Formula, Symmetry, Case, Theory, Cell volume per atom [Å³/atom], observed
orthorhombic RuPd3Co2Si3, "Amm2, No. 38", -, PBEsol, 13, -
cubic TaPt, "Pm-3m, No. 221", -, MACE-MPA-0 (machine-learned potential), 17, -
CdPb4S5, I4/mmm, -1% uniaxial strain along [100], PBEsol, 25, -
tetragonal Au12In3Sn, "P4/mmm, No. 123", -, SevenNet-l3i5 (machine-learned potential), 19, -
tetragonal Zr5NiZn4, "P4/mmm, No. 123", -, PBEsol, 17, -
tetragonal VPd7, "I4/mmm, No. 139", (110) in-plane biaxial strain of +2%, PET-MAD-S 1.6 (machine-learned potential), 15, -
orthorhombic aluminum titanate (Al2TiO5), "Pnnm, No. 58", (010) in-plane biaxial strain of +1%, PET-MAD-S 1.6 (machine-learned potential), 12, -
triclinic C6H4ClNO2, "P1, No. 1", at 6 GPa, r2SCAN+D3(BJ), 9, "C6H4ClNO2 (P1) at ambient pressure: volume = 11.08 Å³/atom (90 K, diffraction)"
hexagonal Sb2Te, P-3m1, -1.5% uniaxial strain along [11-20], r2SCAN+D3(BJ), 32, -
trigonal BaTaRhO6, "P312, No. 149", -, r2SCAN, 15, -
orthorhombic GaBiO4, "Cmmm, No. 65", -, WC, 12, -
Ta3NbW2Cu2, Pmm2, -, HSE12s, 16, -